Computed values

Crystal  Symmetry  measured  Method  Result
rhombohedral F6 Ge1 Pb1  R-3  -  PBE0  calculated Eg (direct) 7.70 eV; mass per unit volume 4.71 g/cm3; E_compound − E_competing phases -60 meV per atom
GdAlO3 perovskite  -  optical gap = 7.08 eV (host exciton energy)  HSE06  calculated Eg (direct) 6.83 eV; calculated band gap with SOC 6.63 eV
quartz-type GeO2  -  band gap = 6.6 eV (hexagonal, quartz type)  HSE06  calculated Eg (direct) 5.53 eV
tetragonal In1 K1 Te2  I4/mcm  -  HSE06+D3  calculated Eg (direct) 2.03 eV; calculated band gap with SOC 1.55 eV; mass per unit volume 5.35 g/cm3; E_compound − E_competing phases -114 meV per atom